## Co₇W (P6̄m2, hexagonal)
r²SCAN results
ΔEf: 0.16 eV per atom

## CsCl-type LaSb (Pm3̄m, cubic), no spin
r²SCAN results
ΔEf: -1.21 eV per atom
measured: LaSb (NaCl type, Fm-3m): formation enthalpy = -70.8 kcal/mol

## Ga₃O₁₄SbSi₂Sr₃ (P321, trigonal)
r²SCAN results
ΔEf: -2.71 eV per atom

## MnIr2 (Cmmm), no spin
r²SCAN results
ΔEf: 0.06 eV per atom

## NPdTi₂ (P6₃/mmc, hexagonal)
r²SCAN results
ΔEf: -1.24 eV per atom

## C₄V₅ (C2/m, monoclinic)
r²SCAN results
ΔEf: -0.62 eV per atom

## Y2Co3Ga9 (Cmcm)
r²SCAN results
ΔEf: -0.46 eV per atom

## CuGaOS (P2₁/c, monoclinic)
r²SCAN results
ΔEf: -1.07 eV per atom

## In₂O₉Sc₄ (P3̄c1, trigonal)
HSE06 results
ΔEf: -2.99 eV per atom

## Zr2Nb2Pt (I4/mmm)
r²SCAN+rVV10 results
ΔEf: -0.48 eV per atom

## Cu54Au11 (P-6)
r²SCAN results
ΔEf: 0.03 eV per atom

## monoclinic GeP (C2/m, monoclinic)
r²SCAN+D4 results
ΔEf: -0.02 eV per atom
measured: formation enthalpy = -21 kJ/mol (298.15 K)

## AgAlO₂ (Pna2₁, orthorhombic)
r²SCAN+rVV10 results
ΔEf: -2.12 eV per atom

## Mo₃V (Fm3̄m, cubic)
r²SCAN results
ΔEf: -0.10 eV per atom

## GeLiSbSe₃ (P2₁, monoclinic)
r²SCAN+rVV10 results
ΔEf: -0.53 eV per atom

## zincospiroffite (O₈Te₃Zn₂)
HSE06 results
ΔEf: -1.17 eV per atom
measured: formation enthalpy = -1722 kJ/mol, or -1.373 eV/atom (powder, 298.15 K, acid-solution calorimetry in 5 N HCl)

## Ta (Im3̄m, cubic), no spin
r²SCAN results
ΔEf: 0.00 eV per atom

## BiSc₆Te₃ (P2₁/m, monoclinic)
r²SCAN results
ΔEf: -0.88 eV per atom

## BCaMgNi₃ (P6/mmm, hexagonal)
r²SCAN+rVV10 results
ΔEf: -0.30 eV per atom

## Y3MgAl2 (P-3m1)
r²SCAN results
ΔEf: -0.36 eV per atom

## Hf₃N₄Y (P6₃/mmc, hexagonal)
PBEsol results
ΔEf: -1.89 eV per atom

## Er₃GeN₂ (P6₃/mmc, hexagonal)
r²SCAN results
ΔEf: -1.61 eV per atom

## Hf₁₅O₃₂Ru (P1, triclinic)
r²SCAN results
ΔEf: -3.59 eV per atom

## Cs₂P₄SnZn₃ (Ibam, orthorhombic)
r²SCAN+rVV10 results
ΔEf: -0.44 eV per atom

## Pd8Se (I4/mmm)
r²SCAN results
ΔEf: -0.02 eV per atom

## Ag8Al7SnTe16 (I-4)
HSEsol results
ΔEf: -0.41 eV per atom

## Li5YS4 (Immm)
r²SCAN results
ΔEf: -1.71 eV per atom

## Sn₂ThW (Pnma, orthorhombic)
r²SCAN+rVV10 results
ΔEf: -0.01 eV per atom

## Ag2GeTeO6 (R3)
HSE06 results
ΔEf: -0.92 eV per atom

## O₅Ti₃ (C2/m, monoclinic), no spin
r²SCAN results
ΔEf: -3.23 eV per atom
measured: O5Ti3 (monoclinic, C2/m): formation enthalpy = -2459.1 kJ/mol, or -3.1859 eV/atom (298 K)

## Al₅BaCuPt (Imm2, orthorhombic)
r²SCAN results
ΔEf: -0.58 eV per atom

## N₈Nb₇O₂₄SbSr₁₆ (Amm2, orthorhombic)
r²SCAN results
ΔEf: -2.62 eV per atom